Computed values

Boltzmann equation in r²SCAN+rVV10 run on GeSb2Se4 (R3m, No. 160) finished: off-diagonal share of the lattice thermal conductivity at 300 K from r2SCAN Boltzmann transport = 19.11 %, average phonon linewidth-to-frequency ratio at 300 K from the Boltzmann transport equation with r2SCAN = 5.54 %, average κ_lat (r2SCAN+vdW, 300 K) = 1.34 W/m-K
r²SCAN+rVV10 run on SnAsTe3 (R3m, No. 160) finished: magnetic moment per atom = 0.00 μ_B/atom
r²SCAN+rVV10 run on AgZnGaSe3 (Cm, No. 8), (010) surface plane finished: surface energy per unit area = 0.43 J m⁻²
r2SCAN run on MnRh3 (Pm-3m, No. 221) finished: volume = 13.7 Å^3/atom
r2SCAN run on PrGa3(BO3)4 (R32, No. 155) finished: volume = 9.8 Å^3/atom
Boltzmann equation in r²SCAN run on YCrB4 (Pbam, No. 55) (remark: without scattering by electrons or spins) finished: highest-to-lowest directional ratio of lattice thermal conductivity κl at 300 K obtained by solving the BTE with r2SCAN force constants = 1.26, smallest principal value of the lattice thermal conductivity tensor at 300 K from the Boltzmann transport equation with r²SCAN = 46.53 W/m-K, lattice thermal conductivity (κxx + κyy + κzz)/3 at 300 K in r2SCAN = 51.5 W/m-K
r²SCAN+U run on Ni2Co(PO4)2 (P21, No. 4) finished: volume = 10.9 Å^3/atom
r²SCAN+U run on Mn2VO5 (C2/c) (remark: without scattering by spins) finished: a-axis lattice thermal conductivity κ_lat at 300 K (r2SCAN+U, phonon BTE) = 4.85 W/m-K, lattice thermal conductivity along the b axis at 300 K (BTE, r2SCAN+U) = 3.36 W/m-K, phonon thermal conductivity in the c direction at 300 K from the BTE with r2SCAN+U force constants = 3.41 W/m-K, lattice thermal conductivity along the most conductive direction at 300 K (BTE, r2SCAN+U) = 4.88 W/m-K, average lattice thermal conductivity of the isotopically pure crystal at 300 K (BTE, r2SCAN+U) = 3.62 W/m-K
HSE06+D3 run on Tl2Te3O7 (P-1, No. 2), temperature: 300 finished: phonon thermal conductivity in the direction of highest conductivity at 300 K from HSE06 Boltzmann transport calculations = 1.09 W/m-K, average isotopically pure lattice thermal conductivity at 300 K (BTE, HSE06) = 0.81 W/m-K, fraction of the scattering of heat-carrying phonons arising from four-phonon (4ph) processes in an HSE06 Boltzmann transport calculation at 300 K = 16.8 %, phonon mean-free-path at a normalised accumulated thermal conductivity of 0.5 at 300 K (Peierls–Boltzmann equation, HSE06) = 3.2 nm, lattice contribution to the a-axis thermal conductivity at 300 K (HSE06 + BTE) = 1.06 W/m-K, κph,b (300 K, HSE06 BTE) = 0.80 W/m-K
r²SCAN+U run on MgZnNiTi3O9 (P3, No. 143) finished: volume = 10.2 Å^3/atom
r²SCAN+rVV10 run on SrAl12O19 (P63/mmc, No. 194) finished: magnetic moment per atom = 0.00 μ_B/atom
HSE06 run on ordered Cd0.5Zn0.5SiP2 (I-4, No. 82) finished: calculated direct gap Eg^dir = 2.13 eV
r²SCAN+rVV10, at 0 K, by one route run on Gd3ScO6 (Cmc21, No. 36) finished: Ps = 24.7 μC/cm²
r2SCAN run on Cr3Si-type Mo3Sn finished: RMS Fermi velocity vF,rms = 5.65 10⁵ m/s
r²SCAN+rVV10 run on gamma-CuBr (F-43m) finished: volume = 22.1 Å^3/atom [measured: volume 23.09 Å³/atom (diffraction)]
at 0 K, r²SCAN run on defect chalcopyrite CdGa2S4 (I-4) finished: largest component of the clamped Pockels tensor = 3.51 pm/V, highest ratio of constant-strain n³r to relative permittivity along the field = 5.00 pm/V, maximum clamped electro-optic figure of merit n³r = 43.5 pm/V
Boltzmann equation in r²SCAN+rVV10 run on α-Bi2O3 finished: off-diagonal share of the lattice thermal conductivity at 300 K from r2SCAN Boltzmann transport = 19.38 %, highest-to-lowest directional ratio of lattice thermal conductivity κl at 300 K obtained by solving the BTE with r2SCAN force constants = 1.50, smallest principal value of the lattice thermal conductivity tensor at 300 K from the Boltzmann transport equation with r²SCAN = 1.70 W/m-K, average phonon linewidth-to-frequency ratio at 300 K from the Boltzmann transport equation with r2SCAN = 4.19 %, isotropic average of the lattice thermal conductivity tensor at 300 K (Boltzmann transport, r2SCAN meta-GGA) = 2.13 W/m-K, mean phonon thermal conductivity κph at 300 K and 20 nm grain size calculated using r2SCAN with van der Waals corrections = 1.31 W/m-K
Boltzmann equation in PET-MAD, on a structure that the potential relaxed and DFT didn't run on V8O (P42/mnm, No. 136), temperature: 300 finished: average fractional linewidth Γ/ω at T = 300 K from the phonon BTE with an ML potential = 0.68 %, wave-like tunneling fraction of κL at 300 K from the Boltzmann transport equation with a machine learning potential = 1.51 %, 4-phonon scattering normalised by total scattering for heat-transporting modes at 300 K (phonon Boltzmann equation, MLFF) = 6.0 %, Λ50 at 300 K (phonon BTE, MLIP) = 40.2 nm
Boltzmann equation in r²SCAN+rVV10 run on InSiS3 (P-31m, No. 162) finished: off-diagonal share of the lattice thermal conductivity at 300 K from r2SCAN Boltzmann transport = 2.68 %, highest-to-lowest directional ratio of lattice thermal conductivity κl at 300 K obtained by solving the BTE with r2SCAN force constants = 3.23, smallest principal value of the lattice thermal conductivity tensor at 300 K from the Boltzmann transport equation with r²SCAN = 2.12 W/m-K, average phonon linewidth-to-frequency ratio at 300 K from the Boltzmann transport equation with r2SCAN = 1.87 %, isotropic average of the lattice thermal conductivity tensor at 300 K (Boltzmann transport, r2SCAN meta-GGA) = 5.27 W/m-K
r2SCAN run on Zn2Si2AsP3 (C2) finished: r2SCAN phonon thermal conductivity in the a direction at 300 K from Boltzmann transport theory = 23.59 W/m-K, κ_lat,b (300 K, BTE, r2SCAN) = 20.80 W/m-K, lattice thermal conductivity along [001] at 300 K obtained by solving the BTE with r2SCAN force constants = 24.66 W/m-K, phonon MFP at 50% of cumulative κL at 300 K from the Boltzmann transport equation with r2SCAN = 435.9 nm, average lattice thermal conductivity κL at 300 K without isotope scattering (Boltzmann transport equation, r2SCAN) = 23.92 W/m-K, r2SCAN BTE 4ph share of heat-carrying phonon scattering at T = 300 K = 5.5 %
r2SCAN run on K2Ca2Ge2O7 (P-31m, No. 162) finished: modulus of rigidity (G) = 45 GPa, E = 115 GPa
HSE06 run on LaMoN3 (C2/c, No. 15) finished: phonon thermal conductivity in the direction of highest conductivity at 300 K from HSE06 Boltzmann transport calculations = 4.89 W/m-K
r2SCAN run on Na3BP2 (P21/c, No. 14), (010) surface plane finished: surface energy per unit area = 0.41 J m⁻²
r²SCANh run on MgHg2Te3 (Cc, No. 9) finished: calculated direct gap Eg^dir = 1.11 eV, calculated electronic band gap Eg with SOC included = 0.85 eV, density ρ = 6.46 g cm⁻³, energy relative to the most stable decomposition products = 11 meV atom⁻¹
r2SCAN run on TmCuO2 (R-3m, No. 166) finished: bulk modulus B0 = 139 GPa
HSE06+D3 run on Ga2ZrF6 (P-3m1) finished: formation energy from the elements = -2.84 eV/atom
r2SCAN run on ordered Mg0.5Cd0.25Zn0.25Se (I-4, No. 82), temperature: 300 finished: κL along the highest-κ direction at 300 K (r2SCAN, BTE) = 7.40 W/m-K, average lattice thermal conductivity κL at 300 K without isotope scattering (Boltzmann transport equation, r2SCAN) = 7.50 W/m-K, r2SCAN BTE 4ph share of heat-carrying phonon scattering at T = 300 K = 14.9 %, phonon MFP at 50% of cumulative κL at 300 K from the Boltzmann transport equation with r2SCAN = 137.9 nm, r2SCAN phonon thermal conductivity in the a direction at 300 K from Boltzmann transport theory = 7.40 W/m-K, κ_lat,b (300 K, BTE, r2SCAN) = 7.40 W/m-K
r2SCAN run on NaTlO (P63mc, No. 186) finished: formation energy from the elements = -1.06 eV/atom
r2SCAN run on Mg3MnTe4 (I-42m) finished: density ρ = 3.98 g cm⁻³, energy relative to the most stable decomposition products = 11 meV atom⁻¹, cohesive energy per atom = 3.12 eV/atom
r2SCAN run on Cs2I3O8(IO3) (P63), (11-22) surface finished: surface energy per unit area = 0.33 J m⁻²
r²SCAN+rVV10 run on Al2SiTe (Pna21, No. 33), (110) surface plane (remark: may be polar) finished: surface energy per unit area = 0.79 J m⁻²
r²SCAN+rVV10, harmonic run on ordered GeTe0.8Se0.2 (I4/mmm, No. 139) finished: minimum r2SCAN phonon frequency at cell-doubling zone-boundary points (negative if imaginary) = -113 cm^-1, highest Γ-point phonon frequency without LO-TO splitting (r2SCAN) = 159 cm^-1, r2SCAN wavenumber of the lowest Γ-point optical phonon (negative when imaginary) = -118 cm^-1, ω_max (r2SCAN) = 177 cm^-1, largest imaginary phonon frequency (r2SCAN, given as negative, 0 if none) = -118 cm^-1